DFT results

Crystal  Space group  System  Method  Result  experiment
SnS2  No. 227  +2.4% shear, axes [001] and [110]  DD-r²SCANH  calculated minimum direct band gap 2.428 eV  unstrained SnS2 (CdI2 type (C6), P-3m1): smallest direct gap = 2.88 eV (direct transition, optical absorption)
double perovskite Ca3WO6  -  (100) in-plane biaxial strain of +0.5%  GLLB-SC  calculated minimum direct band gap 5.786 eV  -
CdHfN2  No. 141  -  LDA (VWN)  calculated minimum direct band gap 1.534 eV  -
CS2  No. 64  at 2 GPa  HSE06+D3  calculated minimum direct band gap 3.616 eV; ΔH relative to P42/mnm -18.89 meV/atom  -
Lu2C2N4O  No. 15  (001) in-plane biaxial strain of -1%  HSE12  calculated minimum direct band gap 5.545 eV  -
Na2LaYTe4  P2/m  -  TPSSh  calculated minimum direct band gap 1.888 eV  -
MgMoO4  C2/c  -  rVV10  calculated minimum direct band gap 2.747 eV  MgMoO4 (C2/m): band gap = 4.97 eV (single crystal, optical absorption edge)
defect chalcopyrite HgGa2Se4  -  +2% uniaxial deformation along [001]  HSE06@PBE  calculated minimum direct band gap 1.757 eV  unstrained HgGa2Se4 (thiogallate, I-4): smallest direct gap = 1.95 eV (300 K, optical)
MgIn2S4  No. 186  +1% uniaxial deformation along [1-100]  HSE06@PBE  calculated minimum direct band gap 1.533 eV  -
Mg2RuH6  No. 225  +1% uniaxial deformation along [111]  B1WC  calculated minimum direct band gap 4.400 eV  -
Al6P2AsSb3  No. 156  -  PBEsol+D3(BJ)  calculated minimum direct band gap 0.191 eV  -
Mg2Hg2STe3  P3m1  -  TPSSh  calculated minimum direct band gap 0.317 eV  -
C7H3F2As  No. 11  -  HISS+SOC  calculated minimum direct band gap 3.494 eV  -
In4AlP3As2  Imm2  on the lattice of Ga4AlP3As2  HSE  calculated minimum direct band gap 1.469 eV  -
Pb3Sn2SeTe4  No. 44  -  LDA  calculated minimum direct band gap 0.281 eV  -
ZnHfO3  No. 161  -  PBEsol+U  calculated minimum direct band gap 3.796 eV  -
BeZn3Te3S  No. 160  -  HSE  calculated minimum direct band gap 2.298 eV; harmonic average of the effective mass of holes over crystal directions 0.343 mₑ  -
ordered Hf0.5Zr0.5O2  No. 88  -  LDA  calculated minimum direct band gap 4.218 eV  -
MgHfPb2O6  No. 216  -  r²SCAN+rVV10  calculated minimum direct band gap 2.046 eV  -
RuAl2  No. 70  +3.6% uniaxial deformation along [010]  sX-LDA  calculated minimum direct band gap 1.387 eV  -
Li2CdSiS2Se2  No. 9  +1.5% biaxial (001) strain at constant perpendicular cell length  HSE12  calculated minimum direct band gap 3.233 eV  -
Pb3SnMgTe5  No. 160  -3% uniaxial deformation along [11-20]  HSE  calculated minimum direct band gap 1.103 eV  -
Ba3Bi2As4  No. 15  -  HSE  calculated minimum direct band gap 1.210 eV  -
ordered NaBr0.5I0.5  No. 123  -  PBEsol+D3  calculated minimum direct band gap 4.025 eV  -